Calculations on a sheet of Sn4S3Se (Pm) (2 layers) with HSE06@PBE yield a computed Eg^dir of 1.399 eV. In experiments on SnS0.75Se0.25 (alloy, orthorhombic, Pnma), the smallest direct gap is 1.2 eV (film, UV-Vis transmission).
With r²SCAN, we obtain for a (11-20)-oriented surface of MgS2 (R-3m) (t_film = 4.0 Å) an EA of 3.8 eV.
Calculations on the (10-10) surface of lonsdaleite (C) (P63/mmc) (6.5 Å film, hydrogen-capped) with PET-MAD-S 1.6 (machine-learned potential) yield a surface energy referenced to the bulk and molecular H2 of -0.639 J/m2.
Calculations on the neutral V_Mo defect (site 1 of 2) in ordered NbMoSe2.5Te1.5 (Pm) (24 atoms per supercell) with PBE+D3(BJ) yield an average outward relaxation of the first-neighbor shell around the defect of -0.038 Å and a largest displacement of a host atom of 0.325 Å.
With r2SCAN+D3(BJ)-ATM, we obtain for a neutral In-on-Ga antisite in InGaAlSb3 (Imm2) (30-atom cell, from the pure elements) a formation enthalpy of 0.0 eV.
Calculations on a neutral Mg-on-Zn antisite (site 2 of 2) in MgZn2O3 (P31m) (36-atom cell, from the pure elements) with MACE-MPA-0 (machine-learned potential) yield a formation enthalpy of -2.4 eV.
Calculations on ordered Sn0.5Si0.5 (Pmma) with GGA-PBEsol yield a volume per atom of 27 Å³/atom.
Calculations on a sheet of W2MoS6 (Cm) (1 layer) with rev-vdW-DF2 yield an ionization energy of 6.0 eV.